Crystal; Space group; System; measured; Method; Remark; Result
Hf3Fe2CoPt6; C2/m; -; -; PBEsol; doubtful: it relaxed to a cell whose proportions differ from the given one's by over 8%; atomic volume 14.9 Å³/atom
Ba3Y; Cmmm; -; -; LDA; -; "electronic DOS in a window of about ±0.2 eV centered on the Fermi energy 1.188 states/eV per atom; mean Fermi velocity ⟨vF⟩ 2.578 10⁵ m/s"
PdAuIn2; P-3m1; -; -; PBEsol; -; "electronic DOS in a window of about ±0.2 eV centered on the Fermi energy 0.410 states/eV per atom; mean Fermi velocity ⟨vF⟩ 9.445 10⁵ m/s; modulus of rigidity (Hill average) 15.39 GPa; VRH Young's modulus 43.93 GPa; elastic stiffness constant C11 105.0 GPa; elastic stiffness constant C12 100.1 GPa"
2H-zinc monoselenide; -; +1% [11-20] uniaxial strain; unstrained ZnSe (wurtzite, P63mc): band gap 2.8 eV; PBE0; -; calculated lowest direct band-gap energy E_dir 3.060 eV
Ba2RuSnO6; P4/mmm; -; -; HSE06; -; calculated Eg 0.00 eV
ordered GeS1.5Te0.5; Pmn2_1; -; -; r²SCAN+rVV10; -; enthalpy of formation -0.19 eV per atom
Na6OTe2; P-3m1; -; -; r2SCAN; -; "crystallographic density Dx 3.250 g/cc; average nearest-neighbor distance 2.488 Å; a-axis lattice constant 6.813 Å; c 5.200 Å; average first-shell bond length around the Na site 2.270 Å"
CoAuIn3; P3m1; at 9 GPa; -; LDA (VWN); -; calculated Eg 0.00 eV
AgP2; P21/c; -; thermal conductivity 1.2 W/(m K) (polycrystal, 295 K, less the electrons' part, lattice part of the measured thermal conductivity); PBEsol; -; "lowest ω_opt(Γ) (< 0 if imaginary) 56.32 cm^-1; average lattice thermal conductivity at 300 K 1.405 W m-1 K-1; Tr(κL)/3 at 300 K with zero isotopic mass variance 1.407 W m-1 K-1"
In7P2As2Sb3; R3m; +2.4% [0001] uniaxial strain; -; r2SCAN; -; lowest ω_opt(Γ) (< 0 if imaginary) 22.99 cm^-1
manganese selenogallate (MnGa2Se4); I-4; -; band gap 2.5 eV (single crystal, 298 K, optical absorption edge); r²SCANh; -; calculated Eg 2.20 eV
D0a TiCu3; -; -1% [100] uniaxial strain; -; SG4; -; atomic volume 12.4 Å³/atom
Cd2Mg5Se7; R3m; -; -; MACE-MPA-0+D3(BJ) (machine-learned potential); -; lowest ω_opt(Γ) (< 0 if imaginary) 20.70 cm^-1
Mg6In2N; P4/mmm; -; -; r2SCAN; -; electron-phonon resistivity at 300 K 13.0 micro-ohm cm
RuAsSe; P2_1/c; -; -; PBEsol; -; bulk elastic modulus 157 GPa
SiCl3; R-3; under 4 GPa; -; HSE06+D3; -; "a-axis lattice constant 5.820 Å; c 19.37 Å; crystallographic density Dx 2.357 g/cc; average nearest-neighbor distance 2.013 Å; smallest first-neighbour distance of silicon 2.013 Å; longest center-to-vertex distance in the Si coordination polyhedron 2.013 Å"
Ba2MgAu; P4/mmm; -; -; PET-MAD-S 1.6 (machine-learned potential); -; enthalpy of formation -0.45 eV per atom
In2Al2PAs3; R3m; -; -; GFN1-xTB (tight binding); -; atomic volume 23.9 Å³/atom
WCo; Pmma; +1.5% biaxial strain in the (001) plane; -; PBEsol; -; atomic volume 12.9 Å³/atom
Cu2TeI6; R-3; -; -; LDA; -; enthalpy of formation -0.44 eV per atom
C4Te6; P2_1/c; -; -; rVV10; -; enthalpy of formation 0.81 eV per atom
Sc3AgAl2; P4/mmm; -; -; r²SCAN+rVV10; -; enthalpy of formation -0.42 eV per atom
Pb2Ge7Si; Cm; -; -; HSE06; -; enthalpy of formation 0.16 eV per atom
Cu2TlGaSe4; I-42m; -; -; HSEsol; -; calculated Eg 0.31 eV
ordered Cd0.75Zn0.25Pt; I4/mmm; -; -; r²SCAN+D3(BJ)-ATM; -; atomic volume 16.2 Å³/atom
KAgC2; P4/mmm; -; -; PBEsol; doubtful: it relaxed to a cell whose proportions differ from the given one's by over 8%; max. Γ phonon freq. (computed cell) 1979 cm^-1
rutile-type zirconium(IV) oxide; -; under 8 GPa; ZrO2 (monoclinic, P21/c) at ambient pressure: highest zone-centre phonon 757 cm⁻¹ (highest Raman-active mode, Raman spectroscopy); PBEsol; without LO-TO splitting; highest phonon wavenumber at q = 0 (without LO–TO splitting) 810 cm^-1
AgPt; P4/nmm; -; -; MS1; -; atomic volume 15.7 Å³/atom
Cu2MgSiS4; I-42m; -; -; PBEsol; -; "elastic stiffness constant C13 69.30 GPa; elastic stiffness constant C33 101.3 GPa; elastic stiffness constant C44 40.66 GPa; Voigt-Reuss-Hill Poisson ratio ν_VRH 0.341; polycrystalline P-wave velocity 5.954 km s⁻¹; aggregate shear-wave velocity VS 2.928 km s⁻¹"
BaSrIn4O8; P-31m; -; -; PBEsol; -; lowest ω_opt(Γ) (< 0 if imaginary) -153.5 cm^-1
BeCdSeTe; Pmm2; biaxial ε∥ = +1.5%, (100) plane; -; HISS; -; "calculated lowest direct band-gap energy E_dir 1.960 eV; strain energy 4.174 meV per atom; mean biaxial stress (tension positive) 1.748 GPa"
SnHgS2; P3m1; -; -; PET-OMAD-S (machine-learned potential); doubtful: it relaxed to a cell whose proportions differ from the given one's by over 8%; enthalpy of formation -0.27 eV per atom